DFT results

[r2SCAN+rVV10] Fe3GaTe2 in P63/mmc (remark: the magnetic order is undecided): magnetization M = 1.20 μB per atom [experiment: saturation moment per atom = 0.8039 μB (hexagonal layered, 2 K, SQUID magnetometry)]